DFT results

| Formula | Symmetry | Case | Theory | Remark | Result | experimental value |
|---|---|---|---|---|---|---|
| tantalum ruthenium nitride (Ta4Ru2N3) | C2/m | - | LDA (VWN) | - | electronic DOS in a window of about ±0.2 eV centered on the Fermi energy 0.599 states/eV per atom | - |
| Zn2InAlO5 | P63/mmc | +2% biaxial strain in the (0001) plane | DFT-r2SCAN | - | V/N 11.6 A^3/atom | - |
| Fe2PdMn | P3m1 | -1% biaxial strain in the (0001) plane | DFT-PBEsol | not the ground state; doubtful | lattice parameter a 2.535 Å; length of lattice vector c 8.176 Å; density ρ 9.965 g cm⁻³; average nearest-neighbor distance ⟨d_NN⟩ 2.415 Å; minimum distance from Mn to its nearest neighbors 2.340 Å; longest center-to-vertex distance in the Mn coordination polyhedron 2.628 Å | - |
| cesium cobalt iron fluoride (CsCoFeF6) | C2/c | - | PBE+U | - | largest local magnetic moment (spin contribution) 4.410 μ_B | - |
| MgO | P63/mmc | - | DFT-PBEsol | - | static relative permittivity 5.2 | MgO (phase not stated): static permittivity = 9.65 (298 K, 10^2 to 10^8 Hz) |
| dhcp Mg | P63/mmc | started as P63/mmc | EAM (force field) | - | compression modulus 37 GPa | Mg (hcp, P63/mmc): bulk modulus = 36 GPa |
| L12 Fe3Ge | - | - | PET-OMat-S (machine-learned potential) | - | V/N 12.0 A^3/atom | Fe3Ge (P63/mmc): volume = 12.21 Å³/atom (diffraction) |
| silver copper nitride (Ag3Cu3N2) | P-4m2 | uniaxial strain ε = +1.5% along [110] | DFT (LDA) | - | m_h* (harmonic average over directions) 0.255 m_e | - |